Simulation summary

C15b Laves phase CaMgNi4 / WC (remark: doubtful: it includes the strain energy of another functional's geometry) / enthalpy of formation -0.20 eV atom⁻¹
SnSeO in #144, (0001) in-plane biaxial strain of +1% / DFT-HSE06 / calculated minimum direct band gap 2.336 eV
AgTeS2 in Pmn21 / DFT-PBEsol / G_H 15.39 GPa / aggregate Young's modulus Y (VRH) 40.15 GPa / Hill-averaged Poisson ratio 0.304 / aggregate compressional wave velocity V_P 3.185 km s⁻¹ / transverse elastic wave velocity in the polycrystal 1.690 km s⁻¹ / θ_D from elastic constants 197.5 K
alpha-yttrium pyrosilicate, uniaxial strain ε = +1% along [001] / DFT-r2SCAN / cell volume per atom 12.0 Å³/atom; vs observed: unstrained Y2Si2O7 (P-1): volume = 11.89 Å³/atom (diffraction)
Zr2In2C in R-3m / DFT-PBEsol / density of states within about 0.2 eV of the Fermi energy 0.463 states/eV per atom
alpha-titanium in #194 / DFT-r2SCAN / average v_F 2.971 10⁵ m/s
Ta2MoO6 in #162 / DFT-HSE06 / magnetic moment per atom 0.44 μB per atom
Co4AsP3S4 in Cm / DFT-HSE06 (remark: doubtful) / calculated band gap 0.99 eV
C6H3F5O3Se in #2, P = 1.5 GPa / r²SCAN+rVV10 / cell volume per atom 10.2 Å³/atom
Mo3CrN4 in #166 / WC (remark: doubtful) / density of states within about 0.2 eV of the Fermi energy 0.609 states/eV per atom / maximum local spin moment 2.567 μB
Au4Pb in #87 / r²SCAN+SOC / cell volume per atom 19.9 Å³/atom
W3Ag2Ni in #123 / PBEsol+DMFT / highest long-lived on-site d-electron moment in the paramagnetic (PM) phase 0.097 μB / largest instantaneous d-shell magnetic moment 1.050 μB / quasiparticle mass enhancement 1.077
ordered NiGe0.5Si0.5 in #26, under uniaxial strain of +1.6% in the [100] direction, other dimensions fixed / DFT-PBEsol (remark: doubtful: the k-mesh, or the interpolation on it, may be too coarse) / density of states within about 0.2 eV of the Fermi energy 0.275 states/eV per atom
Ca3Ga in #123 / PET-OMat-S (machine-learned potential) (remark: without LO-TO splitting) / highest Γ-point phonon frequency 159 1/cm
WSn4C5 in P3m1 / DFT-HSE06 / density of states within about 0.2 eV of the Fermi energy 0.153 states/eV per atom
tantalum dioxide in #88 / optPBE-vdW / CBM effective mass 1.37 m_0
LiHg2InSe2S2 in P-4 / rSCAN / hole eff. mass (directional harmonic avg.) 0.339 m_0
LiAgIn2Se4 in Aem2 / SevenNet-0 (machine-learned potential) / cell volume per atom 28.2 Å³/atom
RuCoNi2Si8 in R-3m, at 6 GPa / HISS / density of states within about 0.4 eV of the Fermi energy 0.189 states/eV per atom
Fe2PdAl2B2 in #65 / PBEsol+DMFT / highest long-lived on-site d-electron moment in the paramagnetic (PM) phase 0.690 μB / largest instantaneous d-shell magnetic moment 1.772 μB / quasiparticle mass enhancement 2.119
ordered Zr0.5Ti0.5Se2 in #10 / r²SCAN+rVV10 / cell volume per atom 23.9 Å³/atom; vs observed: volume = 23.13 Å³/atom (diffraction)
Ti4SnSe10 in #164 / r²SCAN+D3(BJ) / calculated band gap 0.00 eV
BaMn2Ge2 in #139, (001) in-plane biaxial strain of +2% / WC / magnetic moment per atom 0.88 μB per atom
CaLa2O4 in Fd-3m / DFT-HSE06 / cell volume per atom 18.6 Å³/atom